orthorhombic Zr3WN6 (#36) by G0W0 from r2SCAN, before the exciton -> theoretical Eg (G0W0, no excitonic correction) 2.56 eV
monoclinic Na6Ca3U2O12(021) surface (#5) by DFT-r2SCAN (remark: may be polar) -> specific surface energy 0.86 J m⁻²
triclinic SrV4O10 (#2) by r2SCAN+DMFT at 600 K, paramagnetic -> largest DMFT instantaneous on-site magnetic moment (z component) 1.58 Bohr magnetons, maximum persistent local moment μ_loc (one Cartesian component, paramagnetic DMFT) 0.94 Bohr magnetons
HfTi5N4 (C2/m) by DFT-r2SCAN -> shear modulus 126 GPa, Young's modulus (Y) 315 GPa
cervantite (antimony tetroxide) by the RPA on the volume (on r2SCAN's orbitals) -> RPA equilibrium volume 12.89 Å3/atom [measured: volume 12.90 Å³/atom (diffraction)]
wurtzite cobalt(II) oxide by r2SCAN+U+rVV10 -> bulk modulus 148 GPa [measured: CoO (Fm-3m): bulk modulus 190.5 GPa (298 K)]
orthorhombic CsBeAsO4(110) surface (#33) by DFT-r2SCAN -> specific surface energy 0.38 J m⁻²
CuAl2-type Ta2Ni(332) surface (#140), no spin by DFT-r2SCAN -> specific surface energy 2.86 J m⁻²
monoclinic ScNi3Si2(100) surface (#12) by DFT-r2SCAN -> specific surface energy 1.98 J m⁻²
orthorhombic Ca3Hf2O7 (#63) by DFT-HSE06 -> theoretical Eg 5.44 eV
orthorhombic Li3AgSe2 (#72) by DFT-r2SCAN -> ΔHf -1.09 eV atom⁻¹
orthorhombic LiNb6Cl19 (#51) by AMSET (on r2SCAN's bands) -> electron mobility in the cell 1.1 cm² V⁻¹ s⁻¹, μh in the photovoltaic cell 1.3 cm² V⁻¹ s⁻¹
cubic Fe21Al2B6 (#225) by DFT-r2SCAN -> ρ 7.05 g/cm³, energy above the lowest-energy combination of other phases 44 meV per atom, cohesion energy 5.07 eV atom⁻¹, DOS at EF 0.60 per eV per atom
orthorhombic Li2SiS3 (#36) by DFT-HSE06 -> theoretical Eg 4.14 eV
trigonal MoAlGe (#153) by DFT-r2SCAN -> shear modulus 121 GPa, Young's modulus (Y) 296 GPa
hexagonal CaCuP(10-12) surface (#194) by DFT-r2SCAN -> specific surface energy 1.00 J m⁻²
orthorhombic Ag2MgScF7 (#44) by DFT-r2SCAN -> ΔHf -3.02 eV atom⁻¹
Ti3SiN (Cmcm) by DFT-r2SCAN -> volume 13.0 Å3/atom
hexagonal actinium nitride (AcN) (#186), start: HSE06 by G0W0 from HSE06 -> lowest direct HSE06+G0W0 bandgap 1.87 eV, G0W0 offset of the lowest direct gap above the band gap (HSE06 starting point) 0.64 eV
HoCd4 (Imma), (011) surface by DFT-r2SCAN -> specific surface energy 0.76 J m⁻²
tetragonal Cu5MgO8 (#119) by r2SCAN+U -> volume 10.1 Å3/atom
orthorhombic In4SeS5 (#59) by r2SCANh -> ΔHf -0.71 eV atom⁻¹
orthorhombic In4SnO7 (#31) by DFT-r2SCAN -> ΔHf -1.51 eV atom⁻¹
monoclinic C6F8(110) surface (#14) by r2SCAN+D4 -> specific surface energy 0.07 J m⁻²
rhombohedral CoNi3 (#166) by DFT-r2SCAN -> bulk modulus 223 GPa
rhombohedral Hf2Mn3Ni (#166) by DFT-r2SCAN -> shear modulus 92 GPa, Young's modulus (Y) 218 GPa
orthorhombic HfNb2Mo(015) surface (#71) by DFT-r2SCAN -> work function Φ 3.85 eV
cubic CaRh (#221) by DFT-r2SCAN -> shear modulus 32 GPa, Young's modulus (Y) 85 GPa
β-dicalcium silicate (#14) by the RPA on formation and cohesion (on r2SCAN's orbitals) -> RPA cohesive energy 5.83 eV atom⁻¹, E_f (RPA) -3.34 eV atom⁻¹ [measured: formation enthalpy -2308 kJ/mol (powder, 298 K, high-temperature oxide melt solution calorimetry)]
Zr6Rh7Al16 (Fm-3m) by DFT-r2SCAN -> volume 15.9 Å3/atom
orthorhombic CaCo5P3 (#63) by DFT-r2SCAN -> ρ 6.23 g/cm³, energy above the lowest-energy combination of other phases 31 meV per atom, cohesion energy 4.60 eV atom⁻¹, DOS at EF 0.34 per eV per atom
Sc3TaN4 (Cmmm) by DFT-r2SCAN -> ρ 7.01 g/cm³, energy above the lowest-energy combination of other phases 35 meV per atom, cohesion energy 6.90 eV atom⁻¹, DOS at EF 0.21 per eV per atom